Calculated properties

Mg2Zr7Pt in P4mm was studied in r²SCAN, where its volume equals 22.2 Å³/atom. NiC₆I₂ in R-3m, #166 was studied in r²SCAN+rVV10, where its volume equals 17.3 Å³/atom. Within GGA-PBE, Au₄Ho in P2₁/m, #11 is found to have a volume of 19.6 Å³/atom. In the lab, Au4Ho (I4/m) shows a volume of 18.48 Å³/atom (diffraction). Within r²SCAN, NaBO2 in R-3m is found to have a volume of 13.3 Å³/atom. In experiments on NaBO2 (R-3c), the volume is 11.08 Å³/atom (diffraction). LiScTiO4 in P2/c was studied in r²SCAN, where its volume equals 10.9 Å³/atom. Within r²SCAN+U, Ni₂F₇ in Imma, #74 is found to have a volume of 12.1 Å³/atom. Within r²SCAN, TiRbBr₃ in P6₃/mmc, #194 is found to have a volume of 31.2 Å³/atom. NiHg4 in Im-3m (no spin) was studied in r²SCAN+rVV10, where its volume equals 21.9 Å³/atom.